We ran DFT (r2SCAN) on ordered AlSb0.25P0.75 (space group P-43m) (+2% [001] uniaxial strain) and found that its lowest zone-center optical phonon frequency (negative if imaginary) is 110.5 cm-1.

When tetragonal perovskite barium titanate (biaxially strained by -1% in the (100) plane) is calculated with DFT (r2SCAN), the volume per atom is 13 A^3/atom. Experiment gives unstrained BaTiO3 (P4mm) a volume of 12.81 Å³/atom (298 K, diffraction).

When fluorite calcium fluoride is calculated with BLYP, the bulk modulus is 73 GPa. In experiments on it, the bulk modulus is 83 GPa (fluorite).

We ran DFT (PBEsol) on Bi2FeAlO6 (space group P4/mmm) (under 6 GPa pressure) and found that its change in cell volume is -2.829 %.